Compound	Symmetry	Case	Functional	Average volume per atom [Å3/atom]	measured
BaSnWN4	No. 82	-	HSE06 hybrid DFT	19.8	-
CaHg2Al2	No. 139	-	r2SCAN meta-GGA	22.1	-
KMnO2	No. 11	-	r2SCAN+rVV10	13.4	-
Ra2PaSbO6	R3	-	r2SCAN meta-GGA	17.7	-
CaCdSn	P-62m	-	DFT (PBE)	27.1	-
K3V(O2)4	No. 121	no spin	r2SCAN meta-GGA	14.2	-
Y2Fe15Ga2	No. 166	-	r2SCAN meta-GGA	14.0	-
Na2ZrS3	No. 12	-	r2SCAN+D3	20.5	-
FeVO4	No. 216	-	DFT (PBE)	23.2	FeVO4 (Cmcm): volume 11.86 Å³/atom (diffraction)
K2PtS	No. 164	-	r2SCAN meta-GGA	28.5	-
LiBiMo2O8	No. 82	-	r2SCAN+rVV10	12.5	-
AuTe2Cl	Cmcm	-	r2SCAN+rVV10	26.7	volume 26.16 Å³/atom (diffraction)
Ti3Ni	No. 223	no spin	r2SCAN meta-GGA	14.9	-
Sr2ZrCl8	No. 14	-	r2SCAN+rVV10	28.0	-
ZrCl3	No. 2	-	r2SCAN+rVV10	24.8	ZrCl3 (C2/m): volume 40.84 Å³/atom (diffraction)
WF3	No. 221	-	r2SCAN+U+rVV10	17.5	-